Calculated properties

Measurements on Ba3Bi2O9Te (P-3c1) find a volume of 16.41 Å³/atom (diffraction). trigonal Ba3Bi2O9Te [P-3c1] was studied in r2SCAN meta-GGA, where its volume equals 17 Å³/atom.
orthorhombic TaNiGe (tantalum nickel germanide) [Pnma] was studied in r2SCAN meta-GGA, where its volume equals 14 Å³/atom.
orthorhombic K2NaAlAs2 (potassium sodium aluminum arsenide) [Ibam] was studied in r²SCAN+rVV10, where its volume equals 27 Å³/atom.
Within r2SCAN meta-GGA, SrIr2As2 [I4/mmm] is found to have a volume of 20 Å³/atom.
Measurements on Al(OH)2Br·2H2O (C2/c) find a volume of 10.96 Å³/atom (296 K, diffraction). monoclinic Al(OH)2Br·2H2O [C2/c] was studied in r²SCAN+rVV10, where its volume equals 11 Å³/atom.
monoclinic O8PdS2 [C2/m] was studied in r²SCAN+rVV10, where its volume equals 13 Å³/atom.
NaCl-type BiPu was studied in r²SCAN+rVV10, where its volume equals 34 Å³/atom.
monoclinic CCl8Sc5 [C2/m] was studied in r2SCAN meta-GGA, where its volume equals 21 Å³/atom.